Q: What does PET-OMat-S (machine-learned potential) give for NbTaCN (Pmm2, #25) (uniaxial [010] strain of +2%, laterally clamped)?
A: The energy relative to the unstrained structure is 10.05 meV/atom and the uniaxial normal stress (compression negative) is 13.78 GPa.

Q: What does PET-OMat-S (machine-learned potential) give for spinel CdCr2S4 (Fd-3m) (+0.75% biaxial strain in the (001) plane)?
A: The mean atomic volume is 19.7 Å3/atom.
In experiments on unstrained CdCr2S4 (Fd-3m), the volume is 19.05 Å³/atom (diffraction).

Task: estimate the MACE-MPA-0 (machine-learned potential) result for Al2YScO6 (R3, #146).
Answer: minimum optical phonon frequency ω_min at the Γ point (imaginary modes negative) 166.5 cm-1

Q: What does HSE06@PBE give for a sheet of Mo2W2Se3STe4 (+0.5% in-plane biaxial strain)?
A: The calculated E_g (direct) is 1.687 eV.

Task: estimate the GLLB-SC result for ordered Cd0.5Zn0.5Te (P3m1, #156) (under biaxial strain of +1% in the (0001) plane).
Answer: hole effective mass (harmonic mean over directions) 0.229 m₀

Task: estimate the PBEsol+U result for SnTiBa2O6 (Amm2, #38) (+2.4% [001] uniaxial strain) (remark: doubtful).
Answer: hole effective mass (harmonic mean over directions) 1.110 m₀

Task: estimate the DFT-PBE result for Ni3Y2PCl (R3m, #160).
Answer: mean atomic volume 17.6 Å3/atom

Q: What does rev-vdW-DF2 give for VInP2Cl2 (Pm, #6) ((100)-plane biaxial strain: +1%, cell clamped out of plane)?
A: The total magnetic moment per atom is 0.33 μ_B/atom.

Q: What does HSE06@PBE give for KLiNb2O6 (C2) (+2.4% biaxial strain in the (001) plane, other dimensions held)?
A: The calculated bandgap is 5.31 eV.

Task: estimate the DFT-PBE result for tetragonal lead titanate.
Answer: static dielectric constant 32.9
Measurements on it find a static permittivity of 200 (ceramic, approximate).

Q: What does PBEsol+D3(BJ) give for CdPbS2 (P4/mmm)?
A: The mean atomic volume is 21.8 Å3/atom.

Task: estimate the DFT-PBE result for sodium thallide (I41/amd, #141).
Answer: calculated density 6.761 g/cm3 and mean nearest-neighbor separation 3.312 Å

Q: What does DFT-PBE give for bismuth oxyselenide (I4/mmm, #139) (+1.5% [001] uniaxial strain)?
A: The mean atomic volume is 19.3 Å3/atom.
Measurements on unstrained Bi2O2Se (I4/mmm) find a volume of 18.49 Å³/atom (diffraction).

Q: What does DFT-PBEsol give for Ga6P2As3Sb (Cm, #8) (remark: doubtful: the gap is so narrow that the bands may be inverted)?
A: The CBM effective mass is 0.04 m₀.

Q: What does DFT (LDA) give for TiSiTe2 (Pmm2, #25) (remark: doubtful)?
A: The mean magnitude of the group velocity on the Fermi surface is 2.180 10⁵ m/s.

Task: estimate the SevenNet-0 (machine-learned potential) result for Li3AgO8 (Amm2, #38) (remark: doubtful: it includes the strain energy of another functional's geometry).
Answer: enthalpy of formation -0.29 eV per atom

Q: What does DFT-PBEsol give for SrSnF4 (R-3m)?
A: The hole effective mass (harmonic mean over directions) is 3.161 m₀.

Task: estimate the HSE06@PBE result for CdSnO3 (Pnma) (+2.25% uniaxial strain along [010]).
Answer: calculated E_g (direct) 2.406 eV
Experimentally, unstrained CdSnO3 (Pnma) has an optical gap of 3.0 eV (at an unstated temperature).

Q: What does GFN1-xTB (tight binding) give for GeSi7C7Sn (P3m1) (-0.5% uniaxial strain along [0001])?
A: The mean atomic volume is 12.6 Å3/atom.

Task: estimate the rev-vdW-DF2 result for h-boron nitride (under biaxial strain of +1.5% in the (0001) plane).
Answer: calculated bandgap 3.37 eV
Experiment gives unstrained BN (hexagonal, P63/mmc) a band gap of 6.0 eV (direct).

Q: What does DFT-PBEsol give for NiAs-type nickel(II) telluride (remark: doubtful)?
A: The D(E) averaged from about 0.4 eV below to about 0.4 eV above E_F is 0.625 states/eV per atom.

Q: What does rVV10 give for GaAl2B3N6 (P-6m2)?
A: The mean atomic volume is 12.8 Å3/atom.

Q: What does optB86b-vdW+U give for TiZrMn2O6 (R3, #146) (remark: not the ground state)?
A: The highest spin moment of any atom is 4.608 Bohr magnetons.

Task: estimate the DFT-PBEsol result for Al2GaIn3Sb6 (Cm, #8) (-2.4% [100] uniaxial strain) (remark: doubtful: the gap is so narrow that the bands may be inverted).
Answer: CBM effective mass 0.05 m₀